compound	symmetry	case	method	remark	result	experimental value
tetragonal PbSn₃O₄	P4mm	2D sheet, 1 layer	HSE06@PBE	doubtful	electron affinity 1.76 eV	-
(0 0 1) pyrite-type OsSe₂ surface	-	11.9 Å film	PBEsol	doubtful: the gap is so narrow that the bands may be crossed or inverted	calculated smallest direct gap 0.145 eV	-
tetragonal Sn₂CGe	P4̄m2	P substitutional on Ge, 1 in 8	PBE+D3	-	density of states within about 0.4 eV of the Fermi level 0.174 states/eV per atom	-
monoclinic In₅Ga₂P₇	Cm	Sn substitutional on In (site 3 of 3), 1 in 10	PBEsol	-	substitution energy 1.06 eV	-
3R-NbSe₂	R3m	2D sheet, 1 layer	PBEsol	-	work function 5.58 eV	NbSe2 (P63/mmc): work function = 5.9 eV
rhombohedral InSbSe₃	R3m	-	HSE06	-	calculated band gap 0.55 eV	InSbSe3 (α, orthorhombic): band gap = 1.1 eV
trigonal Ge₂Sc₂Te₅	P3̄m1	-	PBE	doubtful: it includes the strain energy of another functional's geometry	energy of formation -0.67 eV/atom	-
monoclinic Ga₃PAs₂	Cm	Ge substitutional on As (site 1 of 4), 1 in 8	PBE	doubtful: it includes the strain energy of another functional's geometry	substitution energy 1.17 eV	-
tetragonal Pb₃Si₂C	I4̄m2	neutral missing Si atom, 30-atom cell, from the pure elements	LDA	-	defect formation energy -0.70 eV	-
trigonal Sn₃SiGe₃C	P3m1	-	PBEsol	doubtful: the cell and its end members may not have kept one structure	energy of mixing from Sn3SiGe4 and Sn3SiC4 in the P3m1 structure 255.8 meV/atom	-
trigonal TaWCO	P3m1	-	MACE-MPA-0 (machine-learned potential)	-	volume 12.6 Å³/atom	-
monoclinic Sc₂AlN₃	C2/m	-	PBEsol	-	lattice constant a 15.95 Å; lattice constant b 3.074 Å; lattice constant c 5.355 Å; density 4.255 g/cm³; mean distance to the nearest neighbour 2.128 Å; β of the conventional cell 109.2 °	-
CrCl₃	-	2D sheet	PBEsol	-	ionization energy 6.47 eV	-
monoclinic WVS₄	C2/m	2D sheet, 2 layers	optB88-vdW	-	work function 5.99 eV	-
MoC	-	(101̄0)-oriented film, about 10 Å thick, with P for the outermost C	PBE	-	work function 4.99 eV	-
monoclinic CdSnSi₂O₇	C2	-	r2SCAN	-	density 5.032 g/cm³; mean distance to the nearest neighbour 1.716 Å; lattice constant a 6.790 Å; lattice constant b 8.519 Å; lattice constant c 4.663 Å; β of the conventional cell 102.3 °	-